With LDA, we obtain for InGaS₂ (space group R3m, no. 160) a hole mass (harmonic mean over directions) of 0.249 m_e.
With MACE-MPA-0 (machine-learned potential), we obtain for LaIn₂Sn (space group P4/mmm, no. 123) an elastic constant C44 of 34.67 GPa, a Poisson's ratio (Hill average) of 0.256, a longitudinal speed of sound in a polycrystal of 3.426 km/s, a transverse speed of sound in a polycrystal of 1.962 km/s and an elastic Debye temperature of 214.8 K.
With PBE, we obtain for ZrMoN₂ (space group P-3m1, no. 164) ((0001) in-plane biaxial strain of +1.5%) (remark: doubtful) a density of states within about 0.2 eV of the Fermi level of 0.381 states/eV per atom.
Calculations on WRuIr₂ (space group Pmm2, no. 25) (+2% [001] uniaxial strain) with r2SCAN+rVV10 yield a density of states within about 0.2 eV of the Fermi level of 0.523 states/eV per atom and a mean Fermi velocity of 5.405 10⁵ m/s.
With LDA, we obtain for PbO (space group Pmn2₁, no. 31) a volume of 17.7 Å³/atom. Measurements on PbO (P4/nmm) find a volume of 19.64 Å³/atom (diffraction).
With SevenNet-0 (machine-learned potential), we obtain for TaMnZnAl₉ (space group P-6m2, no. 187) an elastic constant C11 of 129.0 GPa, an elastic constant C12 of 90.11 GPa, an elastic constant C13 of 63.56 GPa, an elastic constant C33 of 94.94 GPa and an elastic constant C44 of -0.97 GPa.
Calculations on ScAlO3 (space group R3c) with r2SCAN+D3(BJ)-ATM yield a mean electron effective mass of 3.16 m_e.
Calculations on tetragonal PbTiO₃ (space group P4mm, no. 99) with LDA (remark: without LO-TO splitting) yield a highest zone-center phonon frequency of 659 cm-1. Measurements on PbTiO3 (P4mm) find a highest zone-centre phonon of 626.8 cm⁻¹ (tetragonal perovskite, ceramic, 300 K, unpolarised Raman).
Calculations on AlTaO₄ (space group I-4m2, no. 119) with PBE yield a volume of 11.6 Å³/atom. As measured, AlTaO4 (C2/m) has a volume of 11.73 Å³/atom (diffraction).
With MACE-MPA-0+D3(BJ) (machine-learned potential), we obtain for ZrTiO4 (space group C2/m) (+1.6% uniaxial strain along [010]) an energy relative to the unstrained cell of 2.002 meV/atom and a uniaxial stress, positive in tension of 2.958 GPa.
Calculations on BaSn₂ (space group P-3m1, no. 164) with PBEsol (remark: without LO-TO splitting) yield a highest zone-center phonon frequency of 152 cm-1.
With r2SCAN+rVV10, we obtain for Ga₃B₃N₅As (space group P3m1, no. 156) a density of states within about 0.4 eV of the Fermi level of 0.109 states/eV per atom.
Calculations on a sheet of Bi3SbSe6 with PBE0@PBE yield a computed smallest direct gap of 2.148 eV.
Calculations on TaWMo (space group Fmm2, no. 42) ([100] axis strained by +3%, remaining dimensions unchanged) with PBE yield a mean distance to the nearest neighbour of 2.770 Å, a shortest distance from Mo to its first shell of neighbours of 2.743 Å and a longest distance from Mo to its first shell of neighbours of 2.828 Å.
Calculations on CsCu₂Br₃ (space group Cmcm, no. 63) ((001) in-plane biaxial strain of -1.2%) with PBE yield a lattice constant a of 10.54 Å, a lattice constant b of 13.56 Å, a lattice constant c of 5.382 Å, a density of 4.317 g/cm³, a mean distance to the nearest neighbour of 2.674 Å and a shortest distance from Cs to its first shell of neighbours of 3.706 Å. In the lab, CsCu2Br3 (Cmcm) shows a = 9.871, b = 12.348, c = 5.813 Å (diffraction, on the paper's own axes).
With PBEsol, we obtain for Ta2WMo2 (space group C2/m) (+1% biaxial strain in the (001) plane) a density of states within about 0.2 eV of the Fermi level of 0.494 states/eV per atom, an energy relative to the unstrained cell of 3.410 meV/atom and a mean in-plane stress, positive in tension of 3.469 GPa.
Calculations on ZnTiO₃ (space group Pna2₁, no. 33) ((001) in-plane biaxial strain of -1.5%) with PBE yield an energy relative to the unstrained cell of 2.920 meV/atom and a mean in-plane stress, positive in tension of -3.139 GPa.
With PBE+D3(BJ), we obtain for Sn₃GeO₈ (space group P2/m, no. 10) (remark: doubtful) a hole mass (harmonic mean over directions) of 5.621 m_e.
Calculations on BaBiO₂Cl (space group Cmcm, no. 63) ((001) in-plane biaxial strain of -1%) with PET-OMat-S (machine-learned potential) yield an energy relative to the unstrained cell of 1.116 meV/atom and a mean in-plane stress, positive in tension of -0.788 GPa.
Calculations on Ga3N2P (space group P3m1) (+1.2% biaxial strain in the (0001) plane) with PBEsol yield a volume of 14.2 Å³/atom.
With PBE, we obtain for GaVC₂ (space group P3m1, no. 156) ((0001) in-plane biaxial strain of +2%) (remark: doubtful: the average over energy may be far from the value at the Fermi level itself, and can even change the other way) a density of states within about 0.4 eV of the Fermi level of 0.371 states/eV per atom.
Calculations on LuInGa2O6 (space group P-3m1) (on the lattice of ScInGa2O6) with PBEsol yield a lowest optical phonon at the zone centre (negative if imaginary) of 78.00 cm⁻¹.
Calculations on Pt4GeSi3 (space group Pm) (-2% uniaxial strain along [100]) with LDA yield a computed band gap of 0.00 eV.
With PBEsol, we obtain for Sr₂HfPbO₆ (space group Fm-3m, no. 225) a mean electron effective mass of 0.32 m_e.
With mBJ, we obtain for ZrI₄ (space group P-43m, no. 215) ((001) in-plane biaxial strain of -2%) (remark: doubtful) a hole mass (harmonic mean over directions) of 1.343 m_e.
Calculations on Cr₂MoO₉ (space group Cmmm, no. 65) (same cell size and shape as W₂MoO₉) with PBEsol yield a net magnetic moment of 0.03 μB/atom.
Calculations on NaGaOS (space group P3m1, no. 156) with PBE (remark: doubtful) yield a mean Fermi velocity of 2.948 10⁵ m/s.
With PBE, we obtain for a two-dimensional (2D) nanosheet of WSe₂ (both in-plane lattice constants changed by +2%) a computed band gap of 1.32 eV.
With r2SCAN, we obtain for MoWCo₄ (space group P-6m2, no. 187) a volume of 11.7 Å³/atom.
With PBE, we obtain for AgCuIn (space group Imma) (remark: doubtful: it includes the strain energy of another functional's geometry) a formation energy of 0.07 eV/atom.
With HSE06@PBE, we obtain for Cd₄SSe₂Te (space group Pm, no. 6) a computed band gap of 0.95 eV.
With PBEsol, we obtain for BaSiO₃ (space group Amm2, no. 38) ((001) in-plane biaxial strain of +1%) an energy relative to the unstrained cell of 1.842 meV/atom and a mean in-plane stress, positive in tension of 2.435 GPa.